First-principles data

According to r²SCAN, calcium magnesium metasilicate diopside has a cell volume per atom of 11.0 Å³ per atom. As measured, it has a volume of 10.98 Å³/atom (diffraction).